RbK2ScBr6 [R3] by DFT-PBEsol → lowest optical phonon at the zone centre (negative if imaginary) 36.85 cm⁻¹, mean electronic relative permittivity 2.897, long-wavelength refractive index (mean over directions) 1.702, birefringence (extraordinary less ordinary index) -0.001
ZnAg6Al [P-6m2] by MACE-MPA-0 (machine-learned potential) → bulk modulus 83 GPa
Mo$_3$SSe$_4$Te [Cm], -3.6% biaxial (100) strain at constant perpendicular cell length by HSE06+D3(BJ) → theoretical smallest direct gap 1.797 eV
ordered AlP$_{0.4}$As$_{0.6}$ [I$\bar{4}$m2] by DFT-r2SCAN → lowest optical phonon at the zone centre (negative if imaginary) 81.98 cm⁻¹, mean lattice thermal conductivity at 300 K 47.96 W/(m K), lattice thermal conductivity across the c axis at 300 K 57.31 W/(m K), mean lattice thermal conductivity at 300 K with a single isotope of each element 47.96 W/(m K)
InCl$_2$Br [C2/m] by rVV10 → formation energy -1.22 eV per atom
Ga$_2$Zr [Cmcm] by PET-OMAD-S (machine-learned potential) → volume 17.8 Å³ per atom; vs experimental value: Ga2Zr (Cmmm): volume = 17.69 Å³/atom (diffraction)
Ba2CdH6 [P-3m1], on the lattice of Ba2MgH6 by DFT-HSE06 → theoretical smallest direct gap 2.449 eV
YCu3P [I4mm] by PET-OMAD-S (machine-learned potential) → bulk modulus 117 GPa
cristobalite-type BAsO$_4$ [I$\bar{4}$], (110)-plane biaxial strain: +2.4% by GW (G0W0@r2SCAN) → theoretical band gap 7.93 eV
AlLaS$_2$ [P2$_1$/m] by mTASK (remark: doubtful) → hole mass (harmonic mean over directions) 0.811 m_e
Mo$_3$Ru$_3$N$_4$ [P4mm] by AM05 → theoretical band gap 0.00 eV
Y2S2Se [Immm] by DFT (LDA) → bulk modulus 58 GPa
Ga$_2$Rh [I4/mcm] by DFT-HSE06 (remark: doubtful) → volume 16.9 Å³ per atom
Zr2Mo3Al [R-3m] by BEEF-vdW → formation energy -0.24 eV per atom
AuCs$_2$I [R3m] by DFT-PBEsol (remark: without LO-TO splitting) → highest zone-center phonon 68 cm⁻¹
zinc-blende AlAs [F$\bar{4}$3m], (111)-plane biaxial strain: +2% by r2SCAN+D4 → volume 23.4 Å³ per atom; vs experimental value: unstrained AlAs (F-43m): volume = 22.67 Å³/atom (diffraction)